First-principles data

compound, space group, case, method, remark, ω_max(Γ) [cm^-1], lab value
Cs₂SnI₆, "Fm3̄m, cubic", -, PET-OMAD-S (machine-learned potential), without LO-TO splitting, 160, -
Ag₃Cu₃Sn₂, "Amm2, orthorhombic", -, SevenNet-0 (machine-learned potential), without LO-TO splitting, 172, -
Au2CuSn, P-6m2, -, PET-OMat-S (machine-learned potential), doubtful: it relaxed to a cell whose proportions differ from the given one's by over 8%; without LO-TO splitting, 143, -
Ni₃Pd, "Fm3̄m, cubic", -, MEAM (force field), without LO-TO splitting, 276, -
ordered Ta₀.₅Nb₀.₅, "Cmmm, orthorhombic", shear strain of +2.25% between the [010] and [001] directions, DFT-PBEsol, without LO-TO splitting, 169, -
antifluorite Mg2Sn, Fm-3m, at 3 GPa, DFT-r2SCAN, without LO-TO splitting, 247, "Mg2Sn (antifluorite, Fm-3m) at ambient pressure: highest zone-centre phonon = 221 cm⁻¹ (ceramic, 300 K, Raman spectroscopy)"
L12 Pt₃In, -, -, CHGNet 0.3.0 (machine-learned potential), without LO-TO splitting, 143, -
YAlS3, Imma, -, SevenNet-0 (machine-learned potential), without LO-TO splitting, 390, -
Y2ZnP2Br2, R3m, -, PET-OMat-S (machine-learned potential), without LO-TO splitting, 371, -
ordered Cd₀.₂₅Hg₀.₂₅Zn₀.₅S, "P3m1, trigonal", -, Stillinger-Weber (force field), without LO-TO splitting, 449, -
PtSe₂, -, 2D sheet, DFT-PBE, without LO-TO splitting, 223, -
hcp Re, -, uniaxial strain ε = -0.8% along [11̄00], PET-OMat-S (machine-learned potential), without LO-TO splitting, 110, -
α-Ge, -, -, SCAN, without LO-TO splitting, 296, "highest zone-centre phonon = 301 cm⁻¹ (diamond type, Raman scattering)"
rock salt NaBr, -, +1.5% biaxial strain parallel to (001), DFT-PBEsol, without LO-TO splitting, 146, "NaBr (Fm-3m): highest zone-centre phonon = 135 cm⁻¹ (film, far-infrared transmission)"
ordered In₀.₅Al₀.₅P₀.₅Sb₀.₅, "P4̄m2, tetragonal", uniaxial strain ε = -2% along [100], SevenNet-l3i5 (machine-learned potential), without LO-TO splitting, 348, -
Pt₃Cu, "Pmmm, orthorhombic", at 10 gigapascals, MEAM (force field), without LO-TO splitting, 208, -
MgHgS2, R3m, -, MACE-MPA-0 (machine-learned potential), without LO-TO splitting, 312, -
ordered Cd₀.₂₅Hg₀.₇₅Te, "P4̄m2, tetragonal", shear strain of +4.5% between the [100] and [001] directions, r2SCAN+D4, without LO-TO splitting, 146, -
MoNiSi, "F4̄3m, cubic", same cell size and shape as TaNiSi, MACE-MPA-0 (machine-learned potential), without LO-TO splitting, 229, -
CuAu-ordered In₀.₅Ga₀.₅P, "P4̄m2, tetragonal", -, revPBE+D3(BJ), without LO-TO splitting, 346, "In0.5Ga0.5P (alloy, F-43m): highest zone-centre phonon = 372 cm⁻¹ (infrared transmission)"
ordered PbS₀.₅Se₀.₅, "P2/m, monoclinic", "(010) plane strained biaxially by +2%, remaining dimensions unchanged", DFT-PBEsol, without LO-TO splitting, 199, -
NaYS₂, "R3̄m, rhombohedral", -, DFT-PBE, without LO-TO splitting, 268, "highest zone-centre phonon = 279 cm⁻¹ (powder, Raman)"
2H-CuInO2, P63/mmc, "-3% biaxial strain in the (0001) plane, other dimensions held", DFT-PBEsol, without LO-TO splitting, 763, "unstrained CuInO2 (3-layer polytype, R-3m): highest zone-centre phonon = 678 cm⁻¹ (powder, Raman)"
4H-SiC, -, starting from P63mc structure 1, DFT-PBEsol, without LO-TO splitting, 908, "SiC (3-layer polytype, F-43m): highest zone-centre phonon = 795 cm⁻¹ (Raman)"